[optB86b-vdW] Rb2Hg7 in P-3m1: density of states N(E) averaged over approximately EF ± 0.4 eV = 0.353 states/eV per atom
[optB88-vdW] TaNb2N3 in #187, Nb_{Ta}^{0}, 24 atoms per supercell: density of states N(E) averaged over approximately EF ± 0.4 eV = 0.111 states/eV per atom
[DFT-LDA] MoReS4, V_{S}^{0} (next to 1 Mo and 2 Re) in a sheet, 36 atoms per supercell (remark: doubtful): density of states N(E) averaged over approximately EF ± 0.4 eV = 0.336 states/eV per atom
[GGA-PBEsol] gamma-MoC in P-6m2, Nb substituting for Mo, 1 in 18: density of states N(E) averaged over approximately EF ± 0.4 eV = 0.252 states/eV per atom
[GGA-PBE] CaLaSn in #194, V_{La}^{0}, 36 atoms per supercell: density of states N(E) averaged over approximately EF ± 0.4 eV = 0.699 states/eV per atom
[SCAN] Rh2Al5 in #194, V_{Al}^{0} (next to 4 Al and 3 Rh), 28 atoms per supercell: density of states N(E) averaged over approximately EF ± 0.4 eV = 0.307 states/eV per atom
[DFT-LDA] Zr4CrN5 in #71 (remark: doubtful: the run may have ended in a false, metastable or unconverged electronic or spin state): density of states N(E) averaged over approximately EF ± 0.4 eV = 0.615 states/eV per atom, maximum atom-resolved spin moment = 0.000 μB
[WC] AlIn2GaTe3Se in Immm: density of states N(E) averaged over approximately EF ± 0.4 eV = 0.380 states/eV per atom
[GGA-PBEsol] Fe5Co4Pt in #123, Ni_{Co} (13-fold site), doped with 25% nickel: density of states N(E) averaged over approximately EF ± 0.4 eV = 0.920 states/eV per atom, spin polarization P close to the Fermi level = -56.72 %, total spin magnetic moment of the cell = 19.73 μB, maximum atom-resolved spin moment = 2.803 μB
[GGA-PBEsol] SnGeSb2 in #164: density of states N(E) averaged over approximately EF ± 0.4 eV = 0.489 states/eV per atom
[GGA-PBEsol] HfZrTiN3 in #156: density of states N(E) averaged over approximately EF ± 0.4 eV = 0.337 states/eV per atom
[GGA-PBEsol] Nb6CdIn in Pm-3: density of states N(E) averaged over approximately EF ± 0.4 eV = 1.337 states/eV per atom, highest Gamma-point phonon wavenumber of the calculated cell = 208.8 cm⁻¹
[r²SCAN] BaLaAuSi3 in #38: density of states N(E) averaged over approximately EF ± 0.4 eV = 0.431 states/eV per atom
[GFN1-xTB (tight binding)] Ge, V_{Ge}^{0}, 32 atoms per supercell: density of states N(E) averaged over approximately EF ± 0.4 eV = 0.295 states/eV per atom
[GGA-PBEsol] MgSnAs2 in #160, Te_{As} (next to 3 Mg and 1 Sn), on 1 of 14 sublattice sites: density of states N(E) averaged over approximately EF ± 0.4 eV = 0.138 states/eV per atom
[GGA-PBEsol] Pd2Zn in #62, V_{Pd}^{0} (site 1 of 2), 24 atoms per supercell: density of states N(E) averaged over approximately EF ± 0.4 eV = 0.350 states/eV per atom
[GGA-PBE] delta-WN, Mo_{W}, doped with 25% molybdenum: density of states N(E) averaged over approximately EF ± 0.4 eV = 0.520 states/eV per atom
[GGA-PBE] HfTa4C5 in #12, V_{C}^{0} (next to 6 Ta), 30 atoms per supercell: density of states N(E) averaged over approximately EF ± 0.4 eV = 0.295 states/eV per atom
[optB88-vdW] Ta2Pt2S5ClSe2 in #8, near configuration (remark: doubtful: the cells may differ in a second way, such as a distortion that only some of them made, so their differences needn't come from the stated change): density of states N(E) averaged over approximately EF ± 0.4 eV = 0.419 states/eV per atom
[rev-vdW-DF2] CsOs2O6 in Fd-3m, neutral Cs interstitial, 36-atom cell (remark: doubtful: the average over energy may be far from the value at the Fermi level itself, and can even change the other way): density of states N(E) averaged over approximately EF ± 0.4 eV = 0.536 states/eV per atom
[GGA-PBEsol] IrCuAl4 in I422, Ni substituting for Ir, 1 in 4: density of states N(E) averaged over approximately EF ± 0.4 eV = 0.389 states/eV per atom
[GGA-PBE] Cr in #229, Ti_{Cr}, doped with 12.5% titanium: density of states N(E) averaged over approximately EF ± 0.4 eV = 0.714 states/eV per atom
[WC] ZrTa7C8 in #10, N_{C} (site 1 of 4), doped with 12.5% nitrogen: density of states N(E) averaged over approximately EF ± 0.4 eV = 0.305 states/eV per atom
[r2SCAN+D3(BJ)] TaMoSe4 in P-6m2, neutral Ta interstitial, 24-atom cell: density of states N(E) averaged over approximately EF ± 0.4 eV = 0.289 states/eV per atom
[GGA-PBEsol] RePtS2Te2 in #44: density of states N(E) averaged over approximately EF ± 0.4 eV = 0.472 states/eV per atom
[r2SCAN+rVV10] MoPI in #186, Te_{I}, on 1 of 8 sublattice sites: density of states N(E) averaged over approximately EF ± 0.4 eV = 0.281 states/eV per atom
[DFT-LDA] Hf2SSe2Te in #156 (remark: doubtful): density of states N(E) averaged over approximately EF ± 0.4 eV = 0.165 states/eV per atom
[GGA-PBEsol] MoFe2B4 in #71, Re_{Mo}, on 1 of 5 sublattice sites: density of states N(E) averaged over approximately EF ± 0.4 eV = 0.528 states/eV per atom, spin polarization P close to the Fermi level = -44.88 %, total spin magnetic moment of the cell = 5.744 μB, maximum atom-resolved spin moment = 0.593 μB
[DFT-LDA] δ-MoN in #186, V_{N}^{0} (site 2 of 2), 32 atoms per supercell: density of states N(E) averaged over approximately EF ± 0.4 eV = 0.417 states/eV per atom
[WC] Al in Fm-3m: density of states N(E) averaged over approximately EF ± 0.4 eV = 0.422 states/eV per atom, intraband plasma frequency ωp (isotropic average) = 12.42 eV, (ρλ)_avg over directions = 5.073 10⁻¹⁶ Ω m²; vs experiment: plasma energy 12.5 eV (by fitting optical data), product of resistivity and mean free path 7.6 10⁻¹⁶ Ω m² (single crystal, by Fuchs' model, residual resistivity against thickness)
[GFN1-xTB (tight binding)] GeCSi6 in #6: density of states N(E) averaged over approximately EF ± 0.4 eV = 0.108 states/eV per atom, mixing enthalpy with respect to R3m GeSi3 and R3m CSi3 = -2.704 meV/atom
[GGA-PBE] Hf4CN3 in #221, P_{C}, doped with 25% phosphorus (remark: doubtful: the k-mesh, or the interpolation on it, may be too coarse): density of states N(E) averaged over approximately EF ± 0.4 eV = 0.298 states/eV per atom